Calculated properties

- Ba2MgS3 (P-3m1): DFT (PBEsol) bulk modulus 53 GPa
- Nb3VAu4 (I4/mmm): DFT (PBEsol) bulk modulus 192 GPa
- tetragonal Al4Ir4NiPt2Rh (I4mm): PET-OMat-S (machine-learned potential) bulk modulus 218 GPa
- cubic Bi4La4Pd3Pt (P-43m): DFT (r2SCAN) bulk modulus 77 GPa
- Ta3W (P4/mmm): PET-OMAD-S (machine-learned potential) bulk modulus 199 GPa
- rhombohedral S8Sn3Ti (R-3m): DFT (PBEsol) bulk modulus 41 GPa
- triclinic Al2Be2N3P3Si2 (P1): PET-OMat-S+D3(BJ) (machine-learned potential) bulk modulus 141 GPa
- B2 YZn (Pm-3m): DFT (LDA) bulk modulus 73 GPa [experimental value: bulk modulus = 64.2 GPa (single crystal, from single-crystal elastic constants)]
- ScIn3GaN5 (R3m): DFT (PBEsol) bulk modulus 144 GPa
- monoclinic Ag2CuO6Pd3 (P2/m): DFT (PBEsol) bulk modulus 151 GPa
- Mg2LaCu (F-43m): MACE-MPA-0 (machine-learned potential) bulk modulus 45 GPa
- orthorhombic Ag2CaS4Si (I222): MACE-MPA-0 (machine-learned potential) bulk modulus 46 GPa
- monoclinic B2LaNi2 (C2/c): MACE-MPA-0 (machine-learned potential) bulk modulus 116 GPa
- tetragonal IrRhTi4 (P4/mmm): MACE-MPA-0 (machine-learned potential) bulk modulus 207 GPa
- PbCdSnS3 (P3m1): DFT (PBEsol) bulk modulus 68 GPa
- Ba4Se3SI4 (C2): DFT (PBEsol) bulk modulus 22 GPa
- chalcopyrite CdSnAs2 (I-42d): DFT (r2SCAN) bulk modulus 55 GPa
- BaSrOsH6 (F-43m): HISS bulk modulus 52 GPa
- tetragonal GeMg2Rh4Zr (P4/mmm): SevenNet-0 (machine-learned potential) bulk modulus 160 GPa
- tetragonal BCoLuN (P4/nmm): MACE-MPA-0 (machine-learned potential) bulk modulus 214 GPa
- cubic AlMgPtRu (F-43m): DFT (PBEsol) bulk modulus 179 GPa
- rhombohedral Mo2N3V (R32): DFT (r2SCAN) bulk modulus 366 GPa
- monoclinic Cl3LiPb (Pm): DFT (PBEsol) bulk modulus 12 GPa
- orthorhombic Be2Cd2SeTe3 (Amm2): PET-OMat-S (machine-learned potential) bulk modulus 46 GPa